Simulation summary

Crystal & Symmetry & Case & measured & Method & Remark & ΔEf [eV atom⁻¹] \\
\hline
Au4InP & F-43m, no. 216 & - & - & PBEsol & - & 0.2 \\
HfRuTiN3 & P3m1, no. 156 & - & - & PBEsol & doubtful: it includes the strain energy of another functional's geometry & -1.1 \\
ordered Sc2RuIn0.5Al0.5 & Pmmm, no. 47 & - & - & PBEsol & doubtful: it includes the strain energy of another functional's geometry & -0.6 \\
NbPtS4 & P2/m & - & - & AM05 & doubtful: it includes the strain energy of another functional's geometry & -0.5 \\
InAl3P2Sb2 & R3m & - & - & PBEsol & doubtful: it includes the strain energy of another functional's geometry & -0.2 \\
Ta3WC4 & Pm-3m, no. 221 & - & - & PBEsol & - & -0.5 \\
cubic PbHfO3 & Pm-3m, no. 221 & - & - & r2SCAN & - & -2.8 \\
ZrS & P63/mmc, no. 194 & - & - & r2SCAN & - & -1.8 \\
Ga5BN3P3 & Cm, no. 8 & - & - & PBEsol & - & -0.2 \\
InSe & I4/mcm, no. 140 & - & InSe (R3m): formation enthalpy = -118 kJ/mol (at 298 K) & LDA & doubtful: it includes the strain energy of another functional's geometry & -0.4 \\
Mo2Re2S7Se & P3m1 & - & - & PET-OMat-S (machine-learned potential) & doubtful: it includes the strain energy of another functional's geometry & -0.5 \\
FeIrNi & Imm2, no. 44 & - & - & MACE-MPA-0 (machine-learned potential) & not the ground state & 0.0 \\
Cu6AlSn & Pmm2, no. 25 & - & - & PBEsol & - & -0.1 \\
SnZnO2 & P4/nmm, no. 129 & - & - & PBE & doubtful: it includes the strain energy of another functional's geometry & -1.1 \\
ScAlN2 & P-3m1 & - & - & PET-OMAD-S (machine-learned potential) & - & -1.7 \\
SrEuP2 & P-62m & - & - & PBE+U & - & -1.1 \\
TiHfC2 & P4/mmm & - & - & PBE & - & -0.9 \\
MgY4ScRh2 & R-3m, no. 166 & - & - & SevenNet-l3i5 (machine-learned potential) & - & -0.3 \\
Ba2LaTaO6 & R-3 & - & - & PBE & - & -3.1 \\
AuAg2Sn & P-6m2 & - & - & PBE & - & 0.1 \\
AuAgIn8 & C222 & - & - & PBE & - & -0.1 \\
GeSiN2O & Cc, no. 9 & - & - & MACE-MPA-0 (machine-learned potential) & - & -1.2 \\
ScAlAs2 & R-3m & - & - & PET-OMAD-S (machine-learned potential) & - & -0.8 \\
IrPt5GeSi5 & Pm & - & - & r2SCAN & doubtful: it includes the strain energy of another functional's geometry & -0.6 \\
ordered W0.5Mo0.5S2 & - & 2D sheet & - & PBEsol & - & -0.9 \\
epsilon-TiH2 & I4/mmm, no. 139 & - & formation enthalpy = -144 kJ/mol (the most negative of five values that differ by 15%) & MACE-MPA-0 (machine-learned potential) & doubtful: it relaxed to a cell whose proportions differ from the given one's by over 8% & -0.6 \\
Ba3ZrTi2O9 & P4/mmm, no. 123 & - & - & PBE & doubtful: it includes the strain energy of another functional's geometry & -3.1 \\
CuNiF4 & Cmmm & - & - & WC & doubtful: it includes the strain energy of another functional's geometry & -1.6 \\
VNF & Cmmm, no. 65 & - & - & r2SCAN & not the ground state; doubtful: it includes the strain energy of another functional's geometry & -1.7 \\
Sc2Al3BN6 & P3m1 & - & - & RPBE & doubtful: it includes the strain energy of another functional's geometry & -1.2 \\
zinc-blende ZnS & F-43m, no. 216 & - & formation enthalpy = -205 kJ/mol (zincblende, 298 K) & PBE+D3(BJ) & doubtful: it includes the strain energy of another functional's geometry & -0.9 \\
Lu6Cr6Mn17 & Fm-3m, no. 225 & - & - & PBE & - & 0.0 \\